DFT results

- calcium ferrite-type SrIn₂O₄, at the r²SCAN equilibrium geometry: G₀W₀@PBE calculated bandgap 3.53 eV [observed: band gap 3.6 eV (tunnel structure)]
- Na₂Ti₆O₁₃ [C2/m], at the r²SCAN equilibrium geometry: HISS calculated bandgap 5.41 eV [observed: band gap 3.5 eV (powder)]
- Li(H₂SeO₃)(HSeO₃) [Pc]: HSEsol calculated bandgap 5.97 eV [observed: optical gap 4.9 eV (single crystal, 293 K, optical absorption edge)]
- TbInO₃ [P6₃cm]: optB88-vdW (remark: 4f levels left out) calculated bandgap 2.06 eV
- AgGaTe2 [I-42d]: r2SCAN+rVV10, corrected for spin-orbit coupling calculated bandgap 0.60 eV [observed: band gap 1.35 eV (chalcopyrite)]
- EuCdGeS₄ [Ama2]: revPBE+D3 calculated bandgap 0.25 eV [observed: band gap 2.5 eV (orthorhombic)]
- Sr₂ZnSn₂OS₆ [P4̄2₁m]: PBE0 calculated bandgap 3.88 eV [observed: band gap 3.52 eV]
- NaBaP₃O₉ [P2₁2₁2₁]: SCAN calculated bandgap 6.27 eV
- KI [Fm-3m]: r2SCAN meta-GGA calculated bandgap 4.57 eV [observed: band gap 6.0 eV (rocksalt)]
- Ba₂CuTeO₆ [C2/m]: HSEsol calculated bandgap 3.43 eV
- orthorhombic ZnGeN₂, at the r²SCAN equilibrium geometry: G₀W₀@r2SCAN calculated bandgap 3.45 eV [observed: band gap 3.2 eV (powder, diffuse reflectance at room temperature)]
- zinc-blende GaP, at the r²SCAN equilibrium geometry: r2SCAN0 calculated bandgap 3.06 eV [observed: band gap 2.2 eV (zincblende, 300 K)]
- Na₂In₂SiS₆ [Cc], at the r²SCAN equilibrium geometry: mBJ calculated bandgap 3.69 eV [observed: band gap 3.27 eV (monoclinic)]
- Cs₃Bi₂Br₉ [P3̄m1], r2SCAN+rVV10 optimized structure: DD-RSH-CAM with spin-orbit coupling calculated bandgap 3.16 eV [observed: optical gap 2.58 eV (layered vacancy-ordered triple perovskite, powder, 300 K, diffuse reflectance)]
- rutile CrO2 [P42/mnm], on the r2SCAN+U structure: TASK calculated bandgap 0.00 eV
- BaGa₄Se₇ [Pc]: r2SCAN0 calculated bandgap 3.57 eV [observed: band gap 2.64 eV]
- beta-NaFeO2-type LiGaSe₂: HSEsol calculated bandgap 3.22 eV [observed: band gap 3.34 eV (single crystal, 298 K)]
- CdI2-type ZrSe₂: HSE06 hybrid DFT calculated bandgap 1.10 eV [observed: optical gap 1.2 eV (nominal composition, actually Se-deficient, optical measurements)]
- α-NaFeO2-type KBiSe₂, r2SCAN+rVV10 optimized structure: HISS calculated bandgap 1.97 eV [observed: band gap 1.09 eV (powder, diffuse reflectance)]
- CsErZnSe₃ [Cmcm], r2SCAN+rVV10 optimized structure: G₀W₀@HSE06 (remark: 4f levels left out) calculated bandgap 4.02 eV [observed: optical gap 2.56 eV (for the face normal to the 10.9 Å axis, at an unstated temperature, by optical absorption, on a single crystal)]
- Zn₂P₂S₆ [C2/m], r2SCAN+rVV10 optimized structure: r2SCANh calculated bandgap 3.19 eV [observed: band gap 3.4 eV]
- trirutile MgTa₂O₆: RPBE calculated bandgap 2.89 eV [observed: optical gap 4.28 eV (at an unstated temperature, from the absorption edge in transmission, on a single crystal)]
- LaOBr [P4/nmm]: PBE+D3 calculated bandgap 3.64 eV [observed: optical gap 5.35 eV (powder, diffuse reflectance edge)]
- CsTmCdTe₃ [Cmcm], r2SCAN+rVV10 optimized structure: CAM-B3LYP (remark: 4f levels left out) calculated bandgap 4.74 eV [observed: band gap 2.01 eV (orthorhombic)]